AgCuIn2Bi2 [F222] was studied in PET-MAD-S 1.6 (machine-learned potential), where its formation energy from the elements equals 0.10 eV/atom.
Within mBJ, K4Cu2SbBi [Amm2] is found to have an electron effective mass of 0.38 m_0.
Within r²SCAN+rVV10, the zirconium pyrophosphate (001) surface [#58] (slab thickness = 8.2 Å) is found to have a specific surface energy of 1.42 J m-2.
A P(O) center (site 1 of 5) in strontium titanium oxide (Sr4Ti4O11) [#25] (1 out of 22) was studied in r2SCAN meta-GGA, where its a-axis length equals 5.545 angstrom, its b equals 8.250 angstrom, its c equals 5.551 angstrom, its average of the 2 shortest interatomic distances from the doping site equals 2.363 angstrom and its per-atom volume change ΔV/V0 equals 5.889 %.
Within HSE06 hybrid DFT, a neutral Y vacancy (3-fold site) in Y5Ga2Sn [Fmmm] (32-atom cell, from the pure elements) (remark: doubtful: it includes the strain energy of another functional's geometry) is found to have an E_form of 2.25 eV.
Within r²SCAN+D3(BJ), Ga3BN2As2 [#8] is found to have an average DOS within approximately ±0.4 eV of the Fermi level of 0.049 states/eV per atom.
Within DFT-LDA, the (110) surface of Au-In-Sn compound AuInSn [#216] (slab thickness = 9.3 Å) (remark: doubtful) is found to have an electron work function of 4.38 eV.
Within DFT (PBEsol), the Mo-Ru-Co compound MoRu6Co3 [#156] is found to have an average DOS within approximately ±0.4 eV of the Fermi level of 1.032 states/eV per atom, a spin polarization near EF of -8.21 % and a maximum local spin moment of 1.430 Bohr magnetons.
A V(Hf)^{×} center (site 3 of 3) in hafnium molybdenum nitride (Hf5MoN6) [#187] (48-atom simulation cell) was studied in BEEF-vdW, where its average DOS within approximately ±0.4 eV of the Fermi level equals 0.361 states/eV per atom.
A V(Ge)^{×} center (site 1 of 7) in Ge7Si5 [#6] (24-site supercell, μ_Ge at the Ge-rich limit) was studied in vdW-DF-cx (remark: doubtful: it includes the strain energy of another functional's geometry), where its E_form equals 2.54 eV.
Within r²SCAN+D3(BJ), a nanosheet of TaSn4S5Se5 [#8] (1-layer slab) (remark: doubtful) is found to have an electron work function of 5.48 eV.
Within PET-OMAD-S (machine-learned potential), the vacancy-ordered double perovskite rubidium hafnium chloride (111) surface (slab thickness = 11.7 Å) is found to have a specific surface energy of 0.04 J m-2.
Within DFT (PBEsol), GaBAl3N5 [#8] (remark: doubtful: the cell and its end members may not have kept one structure) is found to have a ΔH_mix relative to Ga2Al3N5 (Imm2) and B2Al3N5 (Imm2) of 36.14 meV atom⁻¹.
Within r2SCAN meta-GGA, a V(Al)^{×} center (site 1 of 4) in ordered Sr0.75Ca0.25Al2 [#156] (36-atom cell, μi = μi(pure element)) is found to have an E_form of 1.32 eV.
In the lab, undoped BaMoO4 (scheelite, I41/a) shows an optical gap of 4.5 eV (powder, ball-milled 5 h at 500 rpm, crystallite size 24 nm, UV-Vis absorption). Within RS-DDH, a Ga(Mo) center in scheelite-type barium molybdate [#88] (1 out of 8) is found to have a calculated largest spacing between adjacent energy levels near the Fermi level of 2.657 eV, a calculated energy of the lowest unoccupied state relative to the highest occupied state of 1.727 eV, a total magnetization of the cell of 3 Bohr magnetons and a maximum local spin moment of 0.653 Bohr magnetons.
Within HSE06 hybrid DFT, a slab model of the (001) surface of Hf-Pt-Au compound Hf2PtAu (roughly 13 angstroms thick, using the ordered phase's crystallographic axes, outermost hafnium atoms replaced by titanium) (remark: doubtful) is found to have an electron work function of 3.73 eV.
ordered MoSSe0.5Te0.5 [#156] was studied in r²SCAN+D3(BJ), where its a-axis length equals 3.289 angstrom and its c equals 12.87 angstrom.
A P(S) center (next to 2 Hf and 1 Sb) in a sheet of HfSbS4 (1 out of 24) was studied in DFT (PBEsol) (remark: doubtful), where its electron work function equals 5.89 eV.
As measured, MoSe1.5Te0.5 (alloy, P63/mmc) has an optical gap of 1.42 eV (1 layer, photoluminescence peak). ordered MoSe1.5Te0.5 [#156] was studied in HSEsol, where its calculated largest spacing between adjacent energy levels near the Fermi level equals 1.063 eV and its calculated energy of the lowest unoccupied state relative to the highest occupied state equals 1.063 eV.
the Ti-V-In compound TiV3In2 [#38] was studied in RPA@PBEsol (remark: doubtful: it includes the strain energy of another functional's geometry), where its formation energy from the elements equals -0.03 eV/atom.
A Cu(Ag) center in potassium gold silver oxide (K2AuAgO4) [#6] (1 out of 4) was studied in r²SCAN+D3(BJ)-ATM, where its substitutional energy equals -1.37 eV.
Within HSE06 hybrid DFT, a V(Ga)^{×} center (site 1 of 2) in indium gallium phosphide (InGa2P3) [#5] (36-atom cell, μi = μi(pure element)) (remark: doubtful: it includes the strain energy of another functional's geometry) is found to have an E_form of 5.60 eV.
Within r2SCAN meta-GGA, ordered Ga0.625Al0.375As0.125Sb0.875 [#25] is found to have an a-axis length of 4.311 angstrom, a b of 8.628 angstrom and a c of 12.15 angstrom.
A V(Te)^{×} center (next to 2 Hg and 2 Zn) in ordered Hg0.5Zn0.5Se0.5Te0.5 [#6] (24-atom cell, μi = μi(pure element)) was studied in DFT (PBEsol), where its E_form equals 1.72 eV.